{"formula": "monoclinic Co4Ni4Ge3Si5", "sg": "Pm, no. 6", "xc": "MACE-MPA-0 (machine-learned potential)", "VRH shear modulus G [GPa]": 75.74, "aggregate Young's modulus Y (VRH) [GPa]": 197.3}
{"formula": "klockmannite CuSe", "sg": "P63/mmc", "case": "+1.5% biaxial strain in the (0001) plane", "xc": "PBE", "a [angstrom]": 4.093, "c-axis lattice parameter [angstrom]": 17.45, "ρ [g cm⁻³]": 5.609, "average nearest-neighbor distance [angstrom]": 2.416, "minimum distance from Se to its nearest neighbors [angstrom]": 2.363, "first-shell Se bond distance (max.) [angstrom]": 2.497, "lab value": "unstrained CuSe (P63/mmc): density 5.99 g/cm³ (298 K); unstrained CuSe (klockmannite, approximately B18 type, P63/mmc): a = 3.94, c = 17.25 Å (subcell; superstructure a'=12a)"}
{"formula": "trigonal NbSi3C2Ge2", "sg": "P3m1, no. 156", "case": "at a pressure of 6 GPa", "xc": "rev-vdW-DF2", "cell volume per atom [Å3/atom]": 14.2}
{"formula": "trigonal C5Si7", "sg": "P3m1, no. 156", "case": "shear strain of +5.4% between the [1-100] and [0001] directions", "xc": "PET-MAD-S 1.6 (machine-learned potential)", "strain energy Es [meV atom⁻¹]": 11.13, "τ [GPa]": 5.710}
{"formula": "HfZrO4", "sg": "P-4m2", "xc": "PBEsol", "static k value": 55.3, "lab value": "Hf0.5Zr0.5O2 (alloy): static permittivity 61 (10 nm film, 1 kHz, zero bias, oxygen-deficient (0.1 s ozone dose), mixed orthorhombic/tetragonal, small-signal capacitance)"}
{"formula": "monoclinic CsBiO2", "sg": "C2/c, no. 15", "xc": "PET-MAD-S 1.6 (machine-learned potential)", "cell volume per atom [Å3/atom]": 24.6}
{"formula": "luzonite-type InGa3As4", "case": "(001) biaxial strain, ε = -1.2%", "xc": "LDA", "remark": "doubtful: the gap is so narrow that the bands may be crossed or inverted", "calculated lowest direct band-gap energy E_dir [eV]": 0.118, "lab value": "In0.25Ga0.75As (alloy, F-43m): band gap 1.18 eV (film, strained on GaAs, optical measurement)"}
{"formula": "tetragonal MgPb3O4", "sg": "I4mm, no. 107", "case": "(001) biaxial strain, ε = +1.5%", "xc": "rev-vdW-DF2", "lattice strain perpendicular to the (001) planes [%]": -2.819}
{"formula": "cubic TiPtSi", "sg": "F-43m, no. 216", "xc": "PET-MAD-S 1.6+D3(BJ) (machine-learned potential)", "formation enthalpy [eV per atom]": -1.04}
{"formula": "tetragonal PbMnSe2", "sg": "I41/amd, no. 141", "xc": "r2SCAN+rVV10", "max. atomic spin moment ms [Bohr magnetons]": 4.442}
{"formula": "orthorhombic Fe3CoPt3Ni5", "sg": "Pmm2, no. 25", "case": "(001) biaxial strain, ε = +1%", "xc": "EAM (force field)", "cell volume per atom [Å3/atom]": 11.7}
{"formula": "Si3C", "sg": "P3m1", "case": "at 1.5 GPa", "xc": "MEAM (force field)", "remark": "doubtful: it relaxed to a cell whose proportions differ from the given one's by over 8%", "cell volume per atom [Å3/atom]": 14.9}
{"formula": "TiZr2S6", "case": "2D form, uniaxially strained in-plane by +1.2%, normal to a shortest lattice vector", "xc": "LDA (VWN)", "calculated VBM–CBM gap [eV]": 0.53}
{"formula": "rhombohedral Al2O3", "sg": "R3m, no. 160", "case": "(0001) biaxial strain, ε = -2%", "xc": "rigid-ion Morse (force field)", "lowest zone-center optical phonon frequency (negative if imaginary) [cm-1]": 146.9}
{"formula": "NaCl-type CsBr", "case": "under biaxial strain of -4.5% in the (001) plane, other dimensions fixed", "xc": "r²SCAN", "remark": "without LO-TO splitting", "highest Γ-point phonon frequency [cm-1]": 103, "lab value": "unstrained CsBr (Pm-3m): highest zone-centre phonon 76.39 cm⁻¹ (measured phonon dispersion)"}
{"formula": "monoclinic TaNbN2", "sg": "Pc, no. 7", "xc": "MACE-MPA-0 (machine-learned potential)", "remark": "without LO-TO splitting", "highest Γ-point phonon frequency [cm-1]": 528}
{"formula": "rhombohedral MgZnO2", "sg": "R-3m, no. 166", "case": "(0001) biaxial strain, ε = -1.2%", "xc": "PBE", "calculated VBM–CBM gap [eV]": 2.74, "lab value": "MgZnO2 (alloy, P63mc): band gap 4.5 eV (film)"}
{"formula": "monoclinic LiNbO3", "sg": "C2/m, no. 12", "xc": "PBE", "cell volume per atom [Å3/atom]": 12.6, "lab value": "LiNbO3 (R3c): volume 10.61 Å³/atom (293 K, diffraction)"}
{"formula": "chalcopyrite-type NaPN2", "case": "under biaxial strain of -2.4% in the (001) plane, other dimensions fixed", "xc": "PBEsol", "static k value": 8.7}
{"formula": "trigonal InTaCSn", "sg": "P3m1, no. 156", "case": "at a pressure of 0.5 GPa", "xc": "vdW-DF-cx", "electronic density of states near the Fermi level (within about 0.2 eV) [states/eV per atom]": 0.447, "average band velocity magnitude at EF [10⁵ m/s]": 3.785}
{"formula": "monoclinic Sn3CdS4", "sg": "C2/m, no. 12", "xc": "vdW-DF-C09", "cell volume per atom [Å3/atom]": 23.5}
{"formula": "rhombohedral InGaAl2O6", "sg": "R3, no. 146", "case": "(0001) biaxial strain, ε = -1.2%", "xc": "PBE", "cell volume per atom [Å3/atom]": 10.0}
{"formula": "K6TaNbO16", "sg": "C2", "case": "-1% biaxial strain in the (001) plane", "xc": "PBE", "cell volume per atom [Å3/atom]": 15.9}
{"formula": "monoclinic Mg5Zn2O7", "sg": "C2/m, no. 12", "xc": "PBE", "a [angstrom]": 13.16, "unit cell dimension b [angstrom]": 3.024, "c-axis lattice parameter [angstrom]": 7.404, "ρ [g cm⁻³]": 4.428, "average nearest-neighbor distance [angstrom]": 2.125, "angle between the a and c axes of the conventional cell [deg]": 112.0}